Calculated properties

Q: What does r2SCAN give for IrCo<sub>3</sub>Sc<sub>2</sub> (space group R-3m) (remark: doubtful: a missing or small moment may come from starting with too little spin, or none)?
A: The volumetric mass density is 9.147 g/cm3, the mean nearest-neighbour distance is 2.570 Å, the a is 4.830 Å, the lattice constant c is 12.37 Å and the average bond length from Co to its 6 closest atoms is 2.440 Å.

Task: estimate the r2SCAN result for ordered InP<sub>0.5</sub>As<sub>0.25</sub>Sb<sub>0.25</sub> (space group P3m1).
Answer: volumetric mass density 5.192 g/cm3, mean nearest-neighbour distance 2.615 Å, a 4.316 Å, lattice constant c 14.23 Å and avg. NN distance at the In site (4 neighbors) 2.654 Å

Experimentally, ScKS2 (R-3m) has a = 3.811 Å (single crystal, single-crystal X-ray diffraction).
Task: estimate the r2SCAN result for ScKS<sub>2</sub> (space group R-3m).
Answer: volumetric mass density 2.668 g/cm3, mean nearest-neighbour distance 2.749 Å, a 3.830 Å, lattice constant c 21.77 Å and avg. NN distance at the Sc site (6 neighbors) 2.619 Å

Q: What does r2SCAN give for ordered Zn<sub>0.25</sub>Cd<sub>0.75</sub>CN<sub>2</sub> (space group R-3m)?
A: The volumetric mass density is 4.637 g/cm3, the mean nearest-neighbour distance is 1.498 Å, the a is 6.961 Å, the lattice constant c is 14.41 Å, the average bond length from Cd to its 6 closest atoms is 2.366 Å and the average bond length from Zn to its 6 closest atoms is 2.221 Å.

Task: estimate the r2SCAN result for NbV<sub>6</sub> (space group R-3).
Answer: volumetric mass density 6.770 g/cm3, mean nearest-neighbour distance 2.530 Å, a 11.31 Å, lattice constant c 2.647 Å and avg. NN distance at the V site (8 neighbors) 2.619 Å

Q: What does r2SCAN give for In3Al2As5 (space group I-4m2)?
A: The volumetric mass density is 4.918 g/cm3, the mean nearest-neighbour distance is 2.554 Å, the a is 4.193 Å, the lattice constant c is 29.70 Å and the avg. NN distance at the As site (4 neighbors) is 2.571 Å.

Task: estimate the r2SCAN result for Ni<sub>2</sub>Sc<sub>3</sub>Hf (space group Fmm2).
Answer: volumetric mass density 6.379 g/cm3, mean nearest-neighbour distance 2.690 Å, a 5.563 Å, length of lattice vector b 8.782 Å, lattice constant c 9.180 Å and avg. NN distance at the Ni site (10 neighbors) 2.732 Å

Task: estimate the r2SCAN result for Nb<sub>3</sub>Zr<sub>3</sub>N<sub>4</sub> (space group R32).
Answer: volumetric mass density 7.564 g/cm3, mean nearest-neighbour distance 2.195 Å, a 5.465 Å, lattice constant c 15.49 Å and avg. NN distance at the Nb site (4 neighbors) 2.193 Å

Task: estimate the HSE06 result for BiCuRb<sub>2</sub> (space group Cmcm).
Answer: volumetric mass density 4.746 g/cm3, mean nearest-neighbour distance 3.149 Å, a 11.30 Å, length of lattice vector b 8.100 Å, lattice constant c 6.783 Å and avg. NN distance at the Cu site (2 neighbors) 2.597 Å

Q: What does HSE06 give for Bi<sub>2</sub>Au<sub>3</sub>K<sub>2</sub>Cs (space group R-3m)?
A: The volumetric mass density is 7.416 g/cm3, the mean nearest-neighbour distance is 3.121 Å, the a is 6.495 Å, the lattice constant c is 22.43 Å and the average bond length from K to its 14 closest atoms is 3.814 Å.

Q: What does r2SCAN give for RhW<sub>4</sub> (space group R-3m)?
A: The volumetric mass density is 17.83 g/cm3, the mean nearest-neighbour distance is 2.657 Å, the a is 4.470 Å, the lattice constant c is 13.53 Å and the avg. NN distance at the W site (8 neighbors) is 2.720 Å.

Task: estimate the r2SCAN result for NbPt6Sn (space group P4/mmm).
Answer: volumetric mass density 17.88 g/cm3, mean nearest-neighbour distance 2.782 Å, a 3.992 Å, lattice constant c 8.053 Å and avg. NN distance at the Pt site (12 neighbors) 2.831 Å

Task: estimate the r2SCAN result for ordered Mg<sub>0.375</sub>Hg<sub>0.625</sub>S<sub>0.75</sub>Se<sub>0.25</sub> (space group P3m1).
Answer: volumetric mass density 5.772 g/cm3, mean nearest-neighbour distance 2.530 Å, a 4.167 Å, lattice constant c 27.29 Å and avg. NN distance at the Mg site (4 neighbors) 2.517 Å

Q: What does r2SCAN give for SnGe<sub>2</sub>C<sub>2</sub> (space group Imm2)?
A: The volumetric mass density is 5.919 g/cm3, the mean nearest-neighbour distance is 2.116 Å, the a is 3.510 Å, the length of lattice vector b is 3.534 Å, the lattice constant c is 26.05 Å and the avg. NN distance at the C site (4 neighbors) is 2.012 Å.

Task: estimate the PBEsol result for Ni<sub>5</sub>Nb (space group Cmmm).
Answer: volumetric mass density 9.382 g/cm3, mean nearest-neighbour distance 2.487 Å, a 3.588 Å, length of lattice vector b 10.57 Å, lattice constant c 3.605 Å and avg. NN distance at the Nb site (12 neighbors) 2.538 Å

Task: estimate the r2SCAN result for Zn<sub>3</sub>PbSSe<sub>3</sub> (space group Pmm2).
Answer: volumetric mass density 5.535 g/cm3, mean nearest-neighbour distance 2.491 Å, a 4.036 Å, length of lattice vector b 8.883 Å, lattice constant c 5.626 Å and avg. NN distance at the Zn site (4 neighbors) 2.453 Å

Task: estimate the r2SCAN result for Al<sub>3</sub>PtRh<sub>2</sub> (space group P4/mmm).
Answer: volumetric mass density 9.795 g/cm3, mean nearest-neighbour distance 2.594 Å, a 3.054 Å, lattice constant c 8.759 Å and avg. NN distance at the Pt site (8 neighbors) 2.631 Å

Q: What does r2SCAN give for Al<sub>2</sub>InNAs<sub>2</sub> (space group Cm)?
A: The volumetric mass density is 4.760 g/cm3, the mean nearest-neighbour distance is 2.155 Å, the a is 12.69 Å, the length of lattice vector b is 3.744 Å, the lattice constant c is 5.323 Å and the interaxial angle β in the conventional cell is 113.4 degrees.

Q: What does r²SCAN+D3(BJ) give for Ti<sub>3</sub>S<sub>5</sub>Se (space group P3m1)?
A: The volumetric mass density is 3.613 g/cm3, the mean nearest-neighbour distance is 2.446 Å, the a is 3.355 Å, the lattice constant c is 18.05 Å and the avg. NN distance at the Ti site (6 neighbors) is 2.456 Å.

Q: What does HSE06 give for Sr<sub>3</sub>OTe<sub>2</sub> (space group P-3m1)?
A: The volumetric mass density is 4.981 g/cm3, the mean nearest-neighbour distance is 3.042 Å, the a is 4.324 Å, the lattice constant c is 11.00 Å and the avg. NN distance at the Te site (6 neighbors) is 3.246 Å.

Task: estimate the r2SCAN result for Be<sub>2</sub>HgCd<sub>2</sub>S<sub>5</sub> (space group R3m).
Answer: volumetric mass density 4.818 g/cm3, mean nearest-neighbour distance 2.276 Å, a 3.832 Å, lattice constant c 49.09 Å and avg. NN distance at the Be site (4 neighbors) 2.240 Å

Task: estimate the HSE06+D3 result for Au<sub>2</sub>SiSe<sub>3</sub> (space group Cmc2<sub>1</sub>).
Answer: volumetric mass density 6.950 g/cm3, mean nearest-neighbour distance 2.329 Å, a 12.54 Å, length of lattice vector b 8.155 Å, lattice constant c 6.158 Å and mean first-shell distance at the Se site 2.363 Å

Task: estimate the r2SCAN result for ordered In<sub>0.375</sub>Ga<sub>0.625</sub>As (space group P3m1).
Answer: volumetric mass density 5.393 g/cm3, mean nearest-neighbour distance 2.497 Å, a 4.110 Å, lattice constant c 27.21 Å and avg. NN distance at the As site (4 neighbors) 2.530 Å

Q: What does r2SCAN give for Ba3GaO (space group Pm-3m)?
A: The volumetric mass density is 5.166 g/cm3, the mean nearest-neighbour distance is 2.939 Å, the a is 5.428 Å and the avg. NN distance at the Ba site (2 neighbors) is 2.714 Å.

Task: estimate the r²SCAN+D3(BJ) result for WNbSSe<sub>3</sub> (space group P3m1).
Answer: volumetric mass density 7.341 g/cm3, mean nearest-neighbour distance 2.522 Å, a 3.338 Å, lattice constant c 12.79 Å and avg. NN distance at the W site (6 neighbors) 2.490 Å

Task: estimate the r2SCAN result for SnMgSe<sub>2</sub> (space group P-3m1).
Answer: volumetric mass density 5.131 g/cm3, mean nearest-neighbour distance 2.841 Å, a 4.027 Å, lattice constant c 6.934 Å and avg. NN distance at the Sn site (6 neighbors) 3.034 Å

Task: estimate the r2SCAN result for Zn<sub>2</sub>Y<sub>3</sub>Si (space group P4/mmm).
Answer: volumetric mass density 5.285 g/cm3, mean nearest-neighbour distance 3.037 Å, a 3.542 Å, lattice constant c 10.66 Å and avg. NN distance at the Si site (8 neighbors) 3.054 Å

Q: What does r2SCAN give for NiIrGe (space group P4/nmm)?
A: The volumetric mass density is 13.61 g/cm3, the mean nearest-neighbour distance is 2.394 Å, the a is 3.601 Å, the lattice constant c is 6.086 Å and the avg. NN distance at the Ir site (13 neighbors) is 2.811 Å.

Q: What does r2SCAN give for MnCa<sub>2</sub>O<sub>3</sub> (space group Immm)?
A: The volumetric mass density is 3.996 g/cm3, the mean nearest-neighbour distance is 2.048 Å, the a is 3.314 Å, the length of lattice vector b is 3.784 Å, the lattice constant c is 12.13 Å and the avg. NN distance at the Ca site (7 neighbors) is 2.471 Å.

Q: What does r2SCAN give for ordered In<sub>0.75</sub>Ga<sub>0.25</sub>P<sub>0.5</sub>Sb<sub>0.5</sub> (space group Pmm2)?
A: The volumetric mass density is 5.209 g/cm3, the mean nearest-neighbour distance is 2.617 Å, the a is 4.315 Å, the length of lattice vector b is 4.338 Å, the lattice constant c is 12.26 Å and the avg. NN distance at the Ga site (4 neighbors) is 2.565 Å.

Task: estimate the r2SCAN result for Ti<sub>2</sub>W<sub>3</sub>NbC<sub>3</sub> (space group P3m1).
Answer: volumetric mass density 11.20 g/cm3, mean nearest-neighbour distance 2.129 Å, a 3.043 Å, lattice constant c 14.35 Å and avg. NN distance at the Ti site (3 neighbors) 2.123 Å

Task: estimate the HSE06 result for ordered Cu<sub>2</sub>ZrSe<sub>2.5</sub>S<sub>0.5</sub> (space group Cm).
Answer: volumetric mass density 5.731 g/cm3, mean nearest-neighbour distance 2.418 Å, a 19.09 Å, length of lattice vector b 3.860 Å, lattice constant c 6.822 Å and interaxial angle β in the conventional cell 95.39 degrees